Simulation summary

Calculations on Ag₂ZnSiSe₂S₂ (C2) with PBEsol yield an atomic volume of 21.7 Å3/atom. With MS2, we obtain for Ca2Ir3Si (R-3m) an atomic volume of 17.1 Å3/atom. With LDA+SOC, we obtain for FrCdICl2 (P4/mmm) an atomic volume of 31.2 Å3/atom. Calculations on Ca₂Na₂SeTeF₂ (P4mm) with HISS yield an atomic volume of 21.0 Å3/atom. With PBEsol, we obtain for Cu₃Ni (R3̄m) an atomic volume of 11.1 Å3/atom. Calculations on Ga2AlPAs2 (Cm) with MACE-MPA-0 (machine-learned potential) yield an atomic volume of 22.6 Å3/atom. Calculations on LiMgGaO₃ (Imm2) with PBEsol yield an atomic volume of 8.9 Å3/atom. With optB86b-vdW, we obtain for Y₃AlN (Pm3̄m) an atomic volume of 21.4 Å3/atom. With SCAN, we obtain for Ti₂WCu (P4/mmm) an atomic volume of 14.9 Å3/atom. With HSEsol, we obtain for rock-salt ScS (Fm-3m) (+3.6% uniaxial strain along [110]) an atomic volume of 17.2 Å3/atom. In experiments on unstrained ScS (Fm-3m), the volume is 17.23 Å³/atom (diffraction). With PBEsol, we obtain for Zr₃Pt₄Sb₄ (I4̄2m) an atomic volume of 22.8 Å3/atom. With PBEsol, we obtain for Ti₂GaN (R3̄m) an atomic volume of 12.7 Å3/atom. With PBEsol, we obtain for La₂AgIn₃ (P3m1) an atomic volume of 26.6 Å3/atom. Calculations on B2 LaAg with PBEsol yield an atomic volume of 26.4 Å3/atom. As measured, it has a volume of 26.58 Å³/atom (diffraction). With HSE06+D3(BJ), we obtain for Ag2Ga2STe3 (P3m1) an atomic volume of 25.2 Å3/atom. With HSE06, we obtain for calcium nitride (P3̄m1) an atomic volume of 17.2 Å3/atom.